Computed values

With GGA-PBEsol, we obtain for cubic antiperovskite Ca₃NSb a density of 3.818 g/cm³, a mean distance to the nearest neighbour of 2.605 Å, a lattice constant a of 4.811 Å and a mean distance from the Sb site to its 12 nearest neighbours of 3.402 Å. Experimentally, Ca3NSb (Pm-3m) has a = 4.854 Å (powder X-ray diffraction).
Calculations on Ti₂CN in P4/mmm, no. 123 (1 + 1 superlattice) with optB88-vdW yield a density of states within about 0.4 eV of the Fermi level of 0.324 states/eV per atom, a Drude plasma energy (mean over directions) of 5.673 eV, a Drude plasma energy (in the basal plane) of 5.544 eV, a Drude plasma energy (along c) of 5.922 eV, a resistivity times mean free path, ρλ (mean over directions) of 9.447 10⁻¹⁶ Ω m² and a resistivity times mean free path, ρλ (in the basal plane) of 9.655 10⁻¹⁶ Ω m².
Calculations on Ga₂AlN₃ in P3m1, no. 156 (+1% biaxial strain in the (0001) plane) with GGA-PBEsol yield a longitudinal speed of sound in a polycrystal of 7.971 km/s, a transverse speed of sound in a polycrystal of 4.604 km/s and an elastic Debye temperature of 678.7 K.
Calculations on ZrCoP in F4̄3m, no. 216 with DFT-LDA yield a bulk modulus of 191 GPa.
Calculations on Cs2AgYBr6 in Fm-3m with GGA-PBEsol yield a calculated band gap of 3.13 eV.
Calculations on NaTlO₂ in R3̄m, no. 166 (-1% biaxial strain in the (0001) plane) with GGA-PBEsol yield a lattice constant a of 3.334 Å, a lattice constant c of 16.61 Å, a density of 8.083 g/cm³, a mean distance to the nearest neighbour of 2.336 Å, a shortest distance from Na to its first shell of neighbours of 2.448 Å and a longest distance from Na to its first shell of neighbours of 2.448 Å. When unstrained NaTlO2 (α-NaFeO2 type, R-3m) is measured, a = 3.35, c = 16.52 Å.
With MACE-MPA-0 (machine-learned potential), we obtain for Ru₄Ti₃Al in Im3̄m, no. 229 a formation energy of -0.78 eV/atom.
With GGA-PBEsol, we obtain for rock salt strontium monoselenide in Fm3̄m, no. 225 a volume of 29.9 Å³/atom. Experiment gives it a volume of 30.23 Å³/atom (diffraction).
Calculations on Rb (elemental rubidium) in Im3̄m, no. 229 (-1.6% biaxial strain in the (001) plane) with SevenNet-0 (machine-learned potential) (remark: doubtful: the cell may not be fully relaxed) yield a volume of 104.8 Å³/atom. When unstrained Rb (Im-3m) is measured, the volume is 88.70 Å³/atom (90 K, diffraction).
Calculations on AlB2-type magnesium diboride with GGA-PBEsol yield a volume of 9.5 Å³/atom. In experiments on it, the volume is 9.68 Å³/atom (diffraction).
With GGA-PBEsol, we obtain for half-Heusler niobium iron antimonide (remark: without LO-TO splitting) a highest zone-center phonon of 271 cm-1.
Calculations on rock salt barium monotelluride (-0.75% uniaxial strain along [001]) with GGA-PBEsol (remark: without LO-TO splitting) yield a highest zone-center phonon of 101 cm-1.
Calculations on beta-silver monoiodide in P6₃mc, no. 186 (at 2 GPa) with GFN1-xTB (tight binding) yield a lowest optical phonon at the zone centre (negative if imaginary) of 25.79 cm⁻¹.
Calculations on HfPtSi in F4̄3m, no. 216 with GW (G₀W₀@PBE) yield a calculated band gap of 1.69 eV.
Calculations on rock salt magnesium monosulfide in Fm3̄m, no. 225 (at 15 GPa) with GGA-PBE (remark: without LO-TO splitting) yield a highest zone-center phonon of 328 cm-1. When MgS (Fm-3m) at ambient pressure is measured, the highest zone-centre phonon is 240 cm⁻¹ (infrared spectroscopy).
With r²SCAN, we obtain for YGa₂ in P6/mmm, no. 191 (at 4 GPa) a lattice constant a of 4.125 Å, a lattice constant c of 4.050 Å, a density of 6.353 g/cm³, a mean distance to the nearest neighbour of 2.630 Å, a shortest distance from Ga to its first shell of neighbours of 2.382 Å and a longest distance from Ga to its first shell of neighbours of 2.382 Å. As measured, YGa2 (P6/mmm) at ambient pressure has a = 4.2, c = 4.1 Å.
Calculations on ZrS (zirconium monosulfide) in P4/nmm, no. 129 with r²SCAN yield a density of states within about 0.2 eV of the Fermi level of 0.656 states/eV per atom, a Drude plasma energy (mean over directions) of 5.776 eV, a Drude plasma energy (in the basal plane) of 6.812 eV, a Drude plasma energy (along c) of 2.696 eV, a resistivity times mean free path, ρλ (mean over directions) of 9.522 10⁻¹⁶ Ω m² and a resistivity times mean free path, ρλ (in the basal plane) of 7.231 10⁻¹⁶ Ω m².
With PET-OMat-S+D3(BJ) (machine-learned potential), we obtain for cubic BAs in F-43m (-1.5% biaxial strain in the (001) plane) an energy relative to the unstrained cell of 6.225 meV/atom and a mean in-plane stress, positive in tension of -4.922 GPa.
Calculations on alpha-NbPd₃ with PBE+rVV10L yield a formation energy of -0.44 eV/atom.
Calculations on KSnSb in P6₃mc, no. 186 with HSE06@PBE yield a calculated smallest direct gap of 0.698 eV.
Calculations on WMoCSi in P3m1, no. 156 with GGA-PBEsol yield an elastic constant C13 of 194.8 GPa, an elastic constant C33 of 569.8 GPa, an elastic constant C44 of 223.8 GPa, a Drude plasma energy (mean over directions) of 3.987 eV, a Drude plasma energy (in the basal plane) of 3.540 eV and a Drude plasma energy (along c) of 4.756 eV.
With PET-OMAD-S (machine-learned potential), we obtain for cubic BaCl2 in Fm-3m a shear modulus (Hill average) of 8.75 GPa, a Young's modulus (Hill average) of 24.03 GPa, an elastic constant C11 of 48.67 GPa, an elastic constant C12 of 23.30 GPa, an elastic constant C44 of 6.79 GPa and a highest zone-centre vibration of the computed cell of 181.7 cm⁻¹.
Calculations on rock-salt CaTe in Fm-3m (at 6 GPa) with r²SCAN+D3(BJ) yield a volume of 28.5 Å³/atom. Experimentally, CaTe (Fm-3m) at ambient pressure has a volume of 31.93 Å³/atom (diffraction).
With PBEsol+D3, we obtain for wurtzite ZnS in P63mc a hole mass (harmonic mean over directions) of 0.433 m_e. Experiment gives ZnS (P63mc) a hole mass of 0.49 m_e (in the basal plane, top).